Computed values

1. Ge<sub>4</sub>S<sub>2</sub>SeTe (Pm), uniaxial strain ε = +2% along [100]: HSE06@PBE calculated lowest direct bandgap 1.339 eV
2. Te<sub>2</sub>MoO<sub>9</sub> (P-3m1), under 10 GPa: PBE lattice constant a 5.304 angstrom, c lattice constant 6.493 angstrom, density ρ 5.197 g/cm3, mean distance to the closest neighbouring atom 1.872 angstrom, minimum first-shell coordination distance d<sub>min</sub> of O 1.871 angstrom, largest O–ligand distance in the first coordination shell 1.881 angstrom
3. tin (Cmcm): GFN1-xTB (tight binding) average volume per atom 37.2 A^3/atom; vs observed: Sn (I41/amd): volume = 27.06 Å³/atom (298 K, diffraction)
4. CdHgTe<sub>2</sub> (P3m1): PBE softest optical mode frequency at q = 0 (negative if unstable) 16.42 1/cm
5. Mg<sub>2</sub>CdPI<sub>2</sub>Cl (P4/mmm), uniaxial strain ε = +2% along [001]: PBE average lateral strain -0.364 %
6. Sn3Ge3Si4 (Imm2), +1.2% biaxial strain in the (100) plane: PBE lattice constant a 4.148 angstrom, b 4.225 angstrom, c lattice constant 29.94 angstrom, density ρ 4.343 g/cm3, mean distance to the closest neighbouring atom 2.527 angstrom, minimum first-shell coordination distance d<sub>min</sub> of Sn 2.611 angstrom
7. H<sub>3</sub>Cu<sub>2</sub>O<sub>3</sub>Cl (R-3m), ε<sub>biax</sub> = +2.4% in the (10-10) plane: PBEsol calculated electronic band gap 0.00 eV
8. LiBi<sub>2</sub>NbO<sub>6</sub> (Pm), ε<sub>biax</sub> = +2% in the (010) plane: PBE calculated electronic band gap 2.47 eV